First-principles data

Crystal & Symmetry & System & Functional & Cell volume per atom [Å^3/atom] & experiment \\
\hline
Pb4S2SeTe & I-4m2 & at 0.5 GPa & PET-OMAD-S (machine-learned potential) & 28.3 & - \\
Pb$_2$SrO$_2$Br$_2$ & C2/m, monoclinic & - & r2SCAN+rVV10 & 25.3 & - \\
TiTaCr4 & F-43m & +2% biaxial strain in the (110) plane & r2SCAN & 13.7 & - \\
ordered Ta$_{0.5}$Nb$_{0.5}$V$_5$ & C2/m, monoclinic & - & PET-OMat-S (machine-learned potential) & 14.3 & - \\
CuMo$_3$ & Immm, orthorhombic & - & HSE06 & 14.7 & - \\
rhombohedral molybdenum disulphide & - & -1% uniaxial strain along [1-100] & PET-MAD-S 1.6+D3(BJ) (machine-learned potential) & 17.7 & unstrained MoS2 (R3m): volume = 17.61 Å³/atom (diffraction) \\
AlGaTi$_4$N$_2$ & P$\bar{6}$m2, hexagonal & - & HSE06 & 12.8 & - \\
CaBa$_2$S$_3$ & P$\bar{3}$m1, trigonal & - & PBEsol & 28.5 & - \\
IrSrGe$_3$ & Fmm2, orthorhombic & - & PET-MAD-S 1.6 (machine-learned potential) & 20.2 & - \\
TlK$_2$AsI$_6$ & R3, rhombohedral & - & MS-PBEl & 46.9 & - \\
Y2Ni4SnSi3 & Amm2 & - & HSE06 & 15.9 & - \\
InTlNa$_2$Cl$_4$ & P2/m, monoclinic & - & PBEsol & 26.4 & - \\
Z-phase CrTaN & - & +0.75% biaxial strain in the (001) plane & r2SCAN+rVV10 & 11.1 & - \\
RuPbTeO$_6$ & P312, trigonal & -2% biaxial strain in the (0001) plane & SOGGA & 13.8 & - \\
In$_2$ScYN$_4$ & C2/m, monoclinic & +1.2% biaxial strain in the (001) plane & r2SCAN & 13.0 & - \\
Sn$_2$Si$_3$C$_4$Ge & R3m, rhombohedral & at 1.5 GPa & HSEsol & 14.0 & - \\